Computed values

Task: estimate the evGW0 from r²SCAN result for orthorhombic MgSiN$_{2}$.
Answer: E$_{g}$^dir (evGW₀) 6.97 eV
Experimentally, MgSiN2 (Pna21) has a smallest direct gap of 6.35 eV (film, optical transmittance).

Task: estimate the evGW0 from r²SCAN result for CaPt$_{3}$O$_{6}$ (Cmmm, orthorhombic).
Answer: E$_{g}$^dir (evGW₀) 1.15 eV

Q: What does evGW0 from r²SCAN give for Hg$_{2}$CdS$_{3}$ (Cc, monoclinic)?
A: The E$_{g}$^dir (evGW₀) is 0.92 eV.

Q: What does evGW0 from r²SCAN give for zircon (ZrSiO$_{4}$)?
A: The E$_{g}$^dir (evGW₀) is 7.99 eV.

Q: What does evGW0 from r²SCAN give for Zn$_{3}$BeTe$_{4}$ (P-43m, cubic)?
A: The E$_{g}$^dir (evGW₀) is 3.16 eV.

Task: estimate the evGW0 from r²SCAN result for MgZn2O3 (Imm2).
Answer: E$_{g}$^dir (evGW₀) 4.23 eV
Experimentally, MgZn2O3 (alloy, P63mc) has a band gap of 3.99 eV (film, optical transmission).

Task: estimate the evGW0 from r²SCAN result for Tl2Ag2GeTe4 (Fmm2).
Answer: E$_{g}$^dir (evGW₀) 1.01 eV

Q: What does evGW0 from r²SCAN give for LaSeS (P2$_{1}$/c, monoclinic)?
A: The E$_{g}$^dir (evGW₀) is 2.02 eV.